DFT results

crystal; symmetry; case; functional; remark; result; lab value
ordered In0.75Al0.25N; C2/m; -; DFT-PBE; -; "shortest In–neighbor distance in the first coordination shell 2.278 Å; maximum first-shell In–neighbour separation r_max 2.444 Å"; -
ordered Mo0.5W0.5STe; P-6m2; -; optB88-vdW; without LO-TO splitting; highest phonon wavenumber at q = 0 (without LO–TO splitting) 394 cm-1; -
Ga2InN3; Cm; biaxial ε_∥ = +1%, (100) plane; GFN1-xTB (tight binding); -; average volume per atom 14 A^3/atom; -
ScInTe3; Cc; -; MACE-MPA-0 (machine-learned potential); doubtful: it relaxed to a cell whose proportions differ from the given one's by over 8%; "Hill-averaged shear modulus G_H 6.69 GPa; aggregate Young's modulus Y (VRH) 17.50 GPa; isotropic Poisson ratio (VRH) 0.308; v_L (polycrystal) 2.246 km/s; polycrystalline transverse sound velocity 1.183 km/s; Debye characteristic temperature from elastic data 117.4 K"; -
wurtzite zinc monosulfide; -; -; DFT-PBEsol; -; "lattice parameter a 3.784 Å; unit cell dimension c 6.211 Å; ρ 4.203 g cm⁻³; ⟨d_NN⟩ 2.320 Å; shortest Zn–neighbor distance in the first coordination shell 2.320 Å; maximum first-shell Zn–neighbour separation r_max 2.324 Å"; a = 3.82, c = 6.26 Å (wurtzite 2H, synthetic), density 4.09 g/cm³ (wurtzite 2H, X-ray density)
PbCdTe2; P3m1; -; DFT-PBE; -; average electron effective mass 0.18 m_0; -
fcc titanium; -; -; GFN1-xTB (tight binding); -; "Hill-averaged shear modulus G_H 60.70 GPa; aggregate Young's modulus Y (VRH) 160.7 GPa; c11 220.3 GPa; c12 117.5 GPa; c44 67.86 GPa; isotropic Poisson ratio (VRH) 0.324"; "Ti (P63/mmc): Young's modulus 107 GPa (in tension), Poisson's ratio 0.34 (>99% pure); Ti (α hcp, P63/mmc): shear modulus 43 GPa"
ordered Sn0.5Si0.5O2; C2; -; DFT-PBE; -; "lattice parameter a 9.141 Å; unit-cell parameter b 5.271 Å; unit cell dimension c 9.177 Å; ρ 3.168 g cm⁻³; ⟨d_NN⟩ 1.768 Å; cell angle beta (conventional cell) 91.69 °"; -
GaSc6N7; Immm; biaxial ε_∥ = +1%, (001) plane; SevenNet-l3i5 (machine-learned potential); -; average volume per atom 11 A^3/atom; -
CdZnCl4; -; sheet, +2% biaxial strain in its plane; PW91; -; electron affinity χ 4.1 eV; -
ordered GaP0.75As0.25; Amm2; +2.25% uniaxial deformation along [100]; DFT-r2SCAN; -; ε_s 12; -
BaCaHf2O6; P4/mmm; -; DFT-PBE; -; "ρ 7.326 g cm⁻³; ⟨d_NN⟩ 2.231 Å; lattice parameter a 4.150 Å; unit cell dimension c 8.297 Å; mean bond length between the Hf site and its 6 nearest neighbours 2.075 Å"; -
O3-RhNaO2; -; -; DFT-HSE06; -; calculated electronic band gap 3.2 eV; band gap 1.8 eV (298 K, UV-vis diffuse reflectance)
InGaSSe; -; sheet, -1% biaxial strain in its plane; DFT-PBE; -; electron affinity χ 4.5 eV; -
ordered Ge0.5Si0.5C; P-4m2; biaxial ε_∥ = -0.75%, (001) plane; GLLB-SC; -; harmonic mean of the directional hole effective masses 0.419 m_0; -
ordered Zn2Sn0.5Si0.5O4; P2/m; -; rigid-ion Morse (force field); -; average volume per atom 10 A^3/atom; -
lithium manganese(II) phosphate; Pnma; -; PBE+U; -; largest atomic spin magnetic moment 4.650 Bohr magnetons; ordered moment 4.29 μB (olivine, for Mn)
α-tungstia; P4/nmm; -; PW91; doubtful; harmonic mean of the directional hole effective masses 1.679 m_0; -
Pb9Si7; Cm; -; PET-MAD-S 1.6 (machine-learned potential); -; frequency of the lowest Γ-point optical mode (negative values denote imaginary frequencies) 26.16 cm-1; -
ordered Ta0.5Nb0.5P; Imm2; -; WC; -; average volume per atom 16 A^3/atom; -
ordered Sn0.5Si0.5S2; F-43m; -; revPBE; -; E_f 0.2 eV per atom; -
NiPtIr2Si4; Pm; -; DFT-PBE; -; mean radius of the first coordination shell around the iridium site 2.564 Å; -
indium(II) sulfide; -; free-standing 2D crystal; DFT-r2SCAN; -; calculated E_g (direct) 2.191 eV; -
cubic disilver oxide; Pn-3m; -; PBE+U; -; average volume per atom 19 A^3/atom; volume 17.98 Å³/atom (diffraction)